Computed values

Crystal & Space group & System & Method & Remark & Result & measured \\
\hline
TiZnCu & P6/mmm, hexagonal & - & PBEsol & - & average volume per atom 13.6 Å³ per atom & - \\
TaTiNb4Ge4 & P4/m & - & PBEsol+DMFT & - & largest persistent d-electron local moment in the paramagnet 0.145 μB; maximum instantaneous local moment of a d shell 1.721 μB; mass enhancement m*/m 1.103 & - \\
ordered Mg$_{3}$In$_{0.5}$Al$_{0.5}$ & P4/mmm, tetragonal & - & PBEsol & - & N(E) within ~0.2 eV of E$_{F}$ 0.394 states/eV per atom & - \\
MnReIr$_{8}$ & P4/m, tetragonal & UUD spin structure & PBEsol & - & magnetic moment per atom 0.08 μB/atom & - \\
HfTaV2O6 & R3 & at 20 GPa & CHGNet 0.3.0 (machine-learned potential) & doubtful: it relaxed to a cell whose proportions differ from the given one's by over 8% & average volume per atom 10.8 Å³ per atom & - \\
As2SeS2O2 & C2/c & - & MACE-MPA-0+D3(BJ) (machine-learned potential) & - & average volume per atom 18.5 Å³ per atom & - \\
silicon carbide & P3m1, trigonal & -1% (11$\bar{2}$0) biaxial strain & PBEsol & - & electron band mass 0.35 mₑ & unstrained SiC (α, wurtzite, P63mc): electron mass = 0.6 m_e \\
LaPdZn & Pnma, orthorhombic & - & BEEF-vdW & - & N(E) within ~0.4 eV of E$_{F}$ 0.689 states/eV per atom & - \\
BiSbSe$_{3}$ & Cc, monoclinic & - & PBEsol & - & unit-cell edge length a 10.50 angstrom; b-axis lattice constant 7.449 angstrom; unit cell dimension c 7.257 angstrom; theoretical density 7.001 g/cm3; average nearest-neighbor distance 2.717 angstrom; lattice parameter β (conventional cell) 108.3 ° & - \\
Fr$_{3}$HBr$_{2}$ & P$\bar{3}$m1, trigonal & - & HSEsol & - & computed minimum direct band gap 3.789 eV; Voigt–Reuss–Hill shear modulus 5.38 GPa; Hill-averaged Young's modulus 13.78 GPa; c$_{11}$ 15.93 GPa; c$_{12}$ 6.29 GPa; c$_{13}$ 8.53 GPa & - \\
La$_{2}$CF$_{2}$ & R$\bar{3}$m, rhombohedral & - & GW (G0W0@r2SCAN) & - & computed energy band gap 1.46 eV & - \\
GaSeF & P63mc & - & PBEsol & - & electron band mass 0.03 mₑ & - \\
Ta3MoN2 & P3m1 & -1.5% biaxial strain in the (0001) plane & HSE06 & - & N(E) within ~0.2 eV of E$_{F}$ 0.435 states/eV per atom; strain energy per atom 6.279 meV atom⁻¹; avg. in-plane stress (+ = tension) -4.675 GPa & - \\
Zn$_{2}$SnSiAs$_{4}$ & I$\bar{4}$, tetragonal & - & optPBE-vdW & - & computed energy band gap 0.17 eV & - \\
PdNi$_{2}$InSb & P3m1, trigonal & +2% (0001) biaxial strain & r2SCAN & - & ε$_{⊥}$ (normal to the (0001) plane) -1.200 % & - \\
Na$_{2}$ScBiSe$_{2}$S$_{2}$ & P2/m, monoclinic & - & PBEsol & - & computed energy band gap 1.51 eV & - \\
manganese silicon telluride & P$\bar{3}$1c, trigonal & at 6 GPa & PBEsol & not the ground state & unit-cell edge length a 6.909 angstrom; unit cell dimension c 11.32 angstrom; theoretical density 7.000 g/cm3; average nearest-neighbor distance 2.510 angstrom; minimum distance from Mn to its nearest neighbors 2.647 angstrom; maximum distance from Mn to its first-shell neighbors 2.716 angstrom & Mn3Si2Te6 (P-31c) at ambient pressure: a = 7.032, c = 14.249 Å (300 K, powder XRD) \\
K$_{2}$InH$_{5}$ & P4/mmm, tetragonal & - & HSE06 & - & c$_{33}$ 58.70 GPa; c$_{44}$ 7.76 GPa; Poisson's ratio (Voigt–Reuss–Hill average) 0.266; polycrystalline longitudinal elastic wave velocity v$_{l}$ 3.626 km/s; transverse elastic wave velocity in the polycrystal 2.046 km/s; Debye temperature from elastic wave velocities 258.2 K & - \\
CuCl2 & - & sheet & r2SCAN & - & largest local magnetic moment (spin contribution) 0.551 μB & - \\
Li$_{2}$MgCl$_{4}$ & Cmmm, orthorhombic & - & PBEsol & - & ΔH$_{f}$ -1.91 eV per atom & - \\
NaBeSb & P4/nmm, tetragonal & - & r2SCAN & - & average volume per atom 21.4 Å³ per atom & NaBeSb (P63/mmc): volume = 23.10 Å³/atom (diffraction) \\
ZrInSn & Cmcm, orthorhombic & - & PET-MAD-S 1.6 (machine-learned potential) & - & bulk modulus B$_{0}$ 82 GPa & - \\
PdNi$_{2}$AsTe & P2$_{1}$/m, monoclinic & - & SevenNet-0 (machine-learned potential) & without LO-TO splitting & ω$_{max}$(Γ) 245 cm-1 & - \\
Cu$_{4}$SiGeTe$_{6}$ & Cm, monoclinic & - & AM05 & - & N(E) within ~0.4 eV of E$_{F}$ 0.231 states/eV per atom & - \\
dhcp cobalt & - & - & r2SCAN & - & magnetic moment per atom 1.79 μB/atom & Co (phase not stated): saturation moment per atom = 1.71 μB (bulk crystalline) \\
Li$_{5}$PO & P4/mmm, tetragonal & - & PBEsol & - & directional harmonic mean hole mass ⟨1/m$_{h}$*⟩⁻¹ 0.376 mₑ & - \\
PdNiAuIn & Pmmm & - & PET-OMat-S (machine-learned potential) & - & softest optical mode frequency at q = 0 (negative if unstable) 80.39 cm-1 & - \\
GeTa$_{2}$Se$_{4}$ & C2/m, monoclinic & - & PET-OMat-S (machine-learned potential) & - & softest optical mode frequency at q = 0 (negative if unstable) 56.35 cm-1 & - \\
mercuric oxide & P3$_{2}$21, trigonal & - & HSE06+D3 & doubtful: two programs disagree under rev-vdW-DF2 & computed energy band gap 2.68 eV & HgO (Pnma): band gap = 1.9 eV (powder) \\
ordered Hf$_{3}$Ge$_{0.5}$Si$_{0.5}$ & Pm$\bar{3}$, cubic & - & r2SCAN & - & bulk modulus B$_{0}$ 122 GPa & - \\
PbHg$_{2}$S$_{3}$ & Cc, monoclinic & constrained to the CdHg$_{2}$S$_{3}$ lattice & HSE06 & - & computed energy band gap 2.08 eV & - \\
InAl$_{2}$GaAs$_{2}$P$_{2}$ & Cm, monoclinic & - & HSE06 & - & computed minimum direct band gap 1.689 eV; median energy of optical transitions 5.133 eV & - \\